Simulation summary

compound; space group; lab value; functional; volume per atom [Å³/atom]
orthorhombic tridymite (SiO2); C2221, #20; volume = 15.08 Å³/atom (diffraction); rigid-ion Morse (force field); 15.2
TiRu2GeO8; Immm; -; SevenNet-0 (machine-learned potential); 10.6
Li2SrGeS4; I-42m; volume = 20.73 Å³/atom (293 K, diffraction); DFT-r2SCAN; 21.1
CoAg2Cu; C2/m, #12; -; EAM (force field); 14.6
SrAgCuSi; R3m; -; DFT (LDA); 20.2
zinc-blende InP; F-43m; volume = 25.03 Å³/atom (diffraction); PBE+D3(BJ); 25.8
MgCd3S4; P21/m; -; SevenNet-0 (machine-learned potential); 20.1
OsSe2; Pa-3; volume = 17.52 Å³/atom (diffraction); PET-OMat-S (machine-learned potential); 18.2